## Al4P3As (Amm2)
PET-OMAD-S (machine-learned potential) results
compression modulus: 79 GPa

## YNiAl3 (Pnma)
GGA-PBE results
formation energy from the elements: -0.60 eV atom⁻¹
experimental value: formation enthalpy -299 kJ/mol, or -0.6198 eV/atom (high-temperature direct synthesis calorimetry)